At the GGA-PBEsol level, magnesium silicon arsenide (MgSiAs2) in Pna2_1 (remark: without LO-TO splitting) shows a maximum zone-center phonon frequency (no LO-TO splitting) of 401 cm^-1. At the GGA-PBE level, Li2TaNbO6 in R-3 (+2% (0001) biaxial strain) shows an atomic volume of 11.1 Å³/atom. Experiment gives WMoS2Se2 (alloy, P63/mmc) an optical gap of 1.74 eV (nanostructure, UV-Vis absorbance). At the HSE06@PBE level, WMoS2Se2 in P-6m2 shows a calculated Eg of 1.26 eV. As measured, CaSi2 (6-layer polytype, R-3m) has a band gap of 0 eV (metallic, no gap). At the vdW-DF level, EuGe2-type calcium disilicide shows a calculated Eg of 0.00 eV. At the HSE06@PBE level, CdBeF4 in Cmmm shows a calculated direct band gap of 6.620 eV. As measured, AlSb (F-43m) has a density of 4.26 g/cm³ (300 K) and a = 6.136 Å (zincblende, 298 K). At the GGA-PBE level, cubic aluminum antimonide shows a density of 4.101 g/cm³, a mean NN distance of 2.694 Å, a lattice parameter a of 6.222 Å and an average distance from the Sb site to its 4 nearest neighbors of 2.694 Å. According to GGA-PBE, Cu2InScO4 in P2/m has an atomic volume of 13.8 Å³/atom. At the GGA-PBEsol level, Ti2N2O in Cmc2_1 shows an electron band mass of 0.93 m0. According to HSE06, rock-salt potassium hydride has a calculated direct band gap of 4.522 eV. At the PET-OMat-S (machine-learned potential) level, chalcopyrite copper gallium diselenide (at 2 gigapascals) shows a minimum optical phonon frequency ω_min at the Γ point (imaginary modes negative) of 56.39 cm^-1. According to PBE+U, Cd3V2O8 in Pmc21 has an atomic volume of 14.8 Å³/atom. At the r²SCAN level, Al8C3Si3 in C2/m shows a DOS near EF (about ±0.4 eV) of 0.217 states/eV per atom.